When ZrPtSSe3 in P3m1, #156 is calculated with r2SCAN+D3(BJ), the lowest optical phonon frequency at Γ (imaginary shown as negative) is 27.00 cm-1. We ran BEEF-vdW on Mg3PCl3 in Pm-3m, #221 (remark: without LO-TO splitting) and found that its top zone-centre optical mode is 313 cm-1. We ran r²SCAN on InAl in C2/m and found that its DOS near EF (about ±0.2 eV) is 0.403 states/eV per atom, its average Fermi velocity is 14.47 10⁵ m/s, its direction-averaged Drude plasma frequency is 11.78 eV and its product of resistivity and electron mean free path, averaged over directions is 6.048 10⁻¹⁶ Ω m². We ran B3LYP+SOC on Cu2HgO4 in I41/amd, #141 (constrained to the Cu2ZnO4 lattice) and found that its computed energy band gap is 1.93 eV. We ran GGA-PBEsol on MgCd2Zn2O5 in R3m, #160 (ε_biax = +2% in the (10-10) plane, all other strains zero) and found that its computed lowest direct bandgap is 0.205 eV. When Ca2PtH4 in I4/mmm, #139 is calculated with PET-OMat-S (machine-learned potential), the lowest optical phonon frequency at Γ (imaginary shown as negative) is 117.8 cm-1. When IrCoCuAl in F-43m, #216 is calculated with SOGGA11, the net spin moment is 0.27 μB/atom. When PdHgF6 in R-3 is calculated with PBEsol+U, the effective mass of electrons is 3.05 m_0. We ran r²SCAN on LaHfNbO6 in P-31c and found that its computed lowest direct bandgap is 4.301 eV. We ran rev-vdW-DF2 on ordered In0.25Al0.75As in P3m1, #156 and found that its lowest optical phonon frequency at Γ (imaginary shown as negative) is 42.72 cm-1. When Ba3CaO4 in Pm-3m is calculated with r²SCAN, the cell volume per atom is 19.8 Å3/atom. Experiment gives BaO (Fm-3m) a thermal conductivity of 3 W/(m K) (ceramic, 298 K). When BaO in P63/mmc, #194 is calculated with r²SCAN (remark: doubtful), the average lattice thermal conductivity at 300 K is 6.801 W/mK and the average lattice thermal conductivity of the isotopically pure crystal at 300 K is 6.818 W/mK. We ran GGA-PBEsol on Al4N3P in P-43m, #215 and found that its lowest optical phonon frequency at Γ (imaginary shown as negative) is 236.5 cm-1, its average lattice thermal conductivity at 300 K is 65.34 W/mK and its average lattice thermal conductivity of the isotopically pure crystal at 300 K is 65.35 W/mK. When PbZn3Hg2S5Se in Cm, #8 is calculated with r²SCAN, the E_f is -0.62 eV per atom. When W2SnS3Se3 in Cm, #8 (ε_biax = +1.6% in the (001) plane, all other strains zero) is calculated with optB88-vdW, the computed lowest direct bandgap is 0.348 eV. When Hf2Ge in I4/mcm, #140 (uniaxially strained by +1% along [110], zero transverse strain) is calculated with r²SCAN (remark: without LO-TO splitting), the top zone-centre optical mode is 248 cm-1. When PtSe2 in R-3m, #166 is calculated with HSE, the computed lowest direct bandgap is 1.185 eV. When CaIr2SiGe in I4mm, #107 (biaxial ε∥ = +2%, (100) plane) is calculated with HSE, the computed energy band gap is 0.00 eV. When AgCu7 in P4/mmm is calculated with LDA (remark: doubtful: it includes the strain energy of another functional's geometry), the E_f is 0.06 eV per atom. We ran vdW-DF3-opt1 on Au6Zn2Cu in P-1, #2 (remark: doubtful: the cell and its end members may not have kept one structure) and found that its mixing enthalpy with respect to C2/m Au2Cu and C2/m Au2Zn is -7.288 meV atom⁻¹. We ran MACE-MPA-0 (machine-learned potential) on AgCuCdSnTe4 in I-4 and found that its elastic stiffness c44 is 17.65 GPa, its Voigt-Reuss-Hill Poisson ratio ν_VRH is 0.350, its polycrystalline longitudinal sound velocity is 3.072 km s⁻¹, its polycrystalline transverse sound velocity is 1.474 km s⁻¹ and its Debye temperature ΘD from the average sound velocity is 153.8 K. In the lab, unstrained H2CdO2 (P-3m1) shows a refractive index of 1.802 (at 589 nm, in the basal plane). When H2CdO2 in Cm, #8 (biaxial ε∥ = +1%, (001) plane) is calculated with G0W0+BSE, the BSE refractive index at 589 nm is 1.903. We ran r2SCAN+SOC on TaNbAsN in Pc, #7 and found that its cell volume per atom is 16.4 Å3/atom. We ran PET-OMat-S (machine-learned potential) on InGa4AsSb4 in R3m and found that its cell volume per atom is 30.1 Å3/atom. When Mg2Ga2S5 in P-3m1 is calculated with HSE06+D3, the cell volume per atom is 20.0 Å3/atom. We ran r²SCAN on ScPt2Ag in P4/mmm, #123 (constrained to the ScPt2Zn lattice) and found that its mean nearest-neighbour distance is 2.750 Å and its ⟨d⟩ from the Ag site to its 10 NNs is 2.790 Å. When Ga3NPAs in P3m1 (at 15 GPa) is calculated with PET-OMat-S (machine-learned potential), the cell volume per atom is 16.2 Å3/atom. When AuAg3 in P-6m2, #187 is calculated with GGA-PBEsol, the E_f is -0.01 eV per atom. When Zr3S3Se2Te in Cm, #8 (biaxial ε∥ = -1.5%, (001) plane) is calculated with LDA, the DOS near EF (about ±0.2 eV) is 0.154 states/eV per atom. Experiment gives unstrained CuGaO2 (Pna21) a band gap of 1.47 eV (powder, diffuse reflectance absorption edge). When 3R-CuGaO2 (-0.8% axial strain in the [0001] direction) is calculated with HISS, the computed lowest direct bandgap is 4.642 eV. We ran Stillinger-Weber (force field) on CdZn5S4Se2 in P3m1 and found that its G_Hill is 33.70 GPa, its Young's modulus (Voigt–Reuss–Hill average) is 88.73 GPa, its elastic stiffness c11 is 125.1 GPa, its elastic stiffness c12 is 56.47 GPa, its elastic stiffness c13 is 56.22 GPa and its elastic stiffness c33 is 138.3 GPa. We ran PBEsol+DMFT on LiTiRhPb in F-43m, #216 (+0.5% axial strain in the [001] direction) and found that its highest long-lived on-site d-electron moment in the paramagnetic (PM) phase is 0.064 μB and its largest instantaneous d-shell magnetic moment is 1.643 μB.